PBEsol gives Cs2Mg2BrCl2I3 (Pm) a density ρ of 3.994 g/cm³, an average nearest-neighbor distance of 2.873 angstrom, a unit-cell edge length a of 7.770 angstrom, a cell parameter along the b axis of 6.587 angstrom, a lattice parameter c of 7.772 angstrom and a β (conventional cell) of 117.9 °.

HSE06@PBE predicts that the (10-10) surface of zincite (zinc monoxide) (slab thickness = 5.6 Å) has a CBM depth below vacuum of 4.37 eV. As measured, the (10-10) surface of ZnO (P63mc) has an electron affinity of 4.6 eV (single crystal, (10-10) face, sputtered and annealed, extrapolated to time zero after annealing, ARUPS).

HSE06+D3(BJ) gives the Li_{i}^0 defect in Lu2NbVO8 (I-4) (24 atoms/cell) a theoretical largest energy gap near the Fermi level of 2.421 eV, a theoretical gap between the highest occupied and lowest unoccupied levels of 0.828 eV, a total magnetization of the cell of 1 Bohr magnetons and a largest on-site spin moment of 0.722 Bohr magnetons.

AM05 predicts that LiSc (P4/mmm) has a ΔEf of 0.27 eV per atom.

PBE gives ordered Sn0.5Ge0.5Sb (P-3m1) a mean density of states in a window of roughly ±0.4 eV centred on EF of 0.488 states/eV per atom.

PBEsol gives the (001) surface of Ru2Al3 (I4/mmm) (14.4 Å film) a work function φ of 3.36 eV.

PBE gives a neutral Nb vacancy (site 1 of 2) in Nb3WSi8 (Immm) (36-atom cell) a mean outward displacement of first-shell atoms from the defect site of -0.067 angstrom and a largest displacement of a host atom of 0.127 angstrom.

PET-OMAD-S (machine-learned potential) gives Ga2AlP3 (P3m1) a volume per atom of 20.2 Å3/atom.

PBE gives the Zr_{Hf}^0 defect in HfZrCN (Pmn2_1) (32 atoms/cell) a mean density of states in a window of roughly ±0.4 eV centred on EF of 0.330 states/eV per atom.

LDA predicts that the S_{Se}^0 defect in Sn3S2Se (P-3m1) (vs. pure elements, 24 atoms/cell) (remark: doubtful) has an E_f of -0.16 eV.

PBE predicts that the (100) surface of LaAu2Si2 (I4/mmm) (8.8 Å film) has a γ_surf of 1.09 J/m2.

r2SCAN predicts that ordered Ba0.2Sr0.8 (R-3m) has a ΔEf of 0.01 eV per atom.

SevenNet-l3i5 (machine-learned potential) gives ZrWC (P3m1) a Voigt–Reuss–Hill shear modulus of 73.48 GPa, a Young's modulus (Voigt–Reuss–Hill average) of 195.5 GPa, an elastic stiffness constant C11 of 282.3 GPa, an elastic stiffness constant C12 of 114.8 GPa, an elastic stiffness constant C13 of 159.5 GPa and an elastic stiffness constant C33 of 306.5 GPa.

PBE predicts that the H_{i}^0 defect in calcium difluoride (I4/mmm) (+1.5% biaxial strain in the (001) plane, 24-atom supercell) has a total magnetization of the cell of 1 Bohr magnetons and a largest on-site spin moment of 0.600 Bohr magnetons.

PBEsol gives the I_{Se} defect in CdHgSSe (P3m1) (site fraction 1/9) a unit-cell edge length a of 4.270 angstrom, a lattice parameter c of 6.951 angstrom, an average of the 4 shortest interatomic distances from the doping site of 2.998 angstrom and a per-atom volume change ΔV/V0 of 2.188 %.

HSE06 predicts that the (100) surface of ordered Zr0.5Ti0.5O2 (P2_1) (slab thickness = 9.9 Å) has a theoretical minimum direct band gap of 4.054 eV. Experiment gives bulk Zr0.5Ti0.5O2 (alloy, Pbcn) a band gap of 3.65 eV (diffuse reflectance at room temperature).